Simulation summary

According to PBEsol, PtSn4 [Ccce] has a V/N of 23 Å^3/atom. Measurements on it find a volume of 23.39 Å³/atom (diffraction).

At the HSE06 level, the orthorhombic In$_2$GaSb$_3$(100) surface [Imm2] (9.0 Å film) shows an electron affinity (EA) of 3.6 eV.

At the rSCAN level, cubic Cs$_2$SnBr$_6$ shows a V/N of 37 Å^3/atom.

At the HSE06@PBE level, the α-quartz SiO$_2$(0001) surface (7.3 Å film) shows an electron affinity (EA) of 4.3 eV. Experiment gives SiO2 (amorphous) an electron affinity of 0.9 eV (300 K, approximate).

At the HSEsol level, HfZr2TiO8 [I-42m] (remark: doubtful: it includes the strain energy of another functional's geometry) shows a ΔH$_{mix}$ relative to HfZr$_3$O$_8$ (I-42m) and HfTi$_3$O$_8$ (I-42m) of -23.23 meV/atom.

According to LDA, the monoclinic SnGeSb$_2$Te$_5$(010) surface [Cm] (9.3 Å film) (remark: doubtful: it includes the strain energy of another functional's geometry) has a γ$_{surf}$ of 0.4 J m-2.

According to PBEsol, a (311) film of Rh (about 11 Å thick, with Co for the outermost Rh) has a spin polarisation near the Fermi level of -17.02 % and a maximum site-projected spin moment of 1.912 μ_B.

According to MACE-MPA-0+D3(BJ) (machine-learned potential), a neutral Ga vacancy in GaAlO3 [R-3] (40-atom cell, from the pure elements) has an E$_{form}$ of 9.4 eV.

According to HSE06@PBE, the tetragonal LuNbO$_4$(110) surface [I4$_1$/amd] (10.1 Å film) has a calculated direct gap E$_g$,dir of 5.778 eV.

According to SevenNet-0 (machine-learned potential), tetragonal ordered Hf$_{0.25}$Zr$_{0.75}$O$_2$ [I-42m] has a V/N of 12 Å^3/atom.

According to SCAN, the cubic Fe(111) surface [Fm-3m] (13.8 Å film) (remark: doubtful: it includes the strain energy of another functional's geometry) has a γ$_{surf}$ of 3.0 J m-2. Experiment gives Fe (phase not stated) a mean surface energy of 1.95 J/m² (solid-vapor surface).

At the r2SCAN+D3(BJ) level, the tetragonal Mg$_2$Ag(001) surface [I4/mmm] (20.2 Å film) (remark: doubtful: it includes the strain energy of another functional's geometry) shows a γ$_{surf}$ of 1.0 J m-2.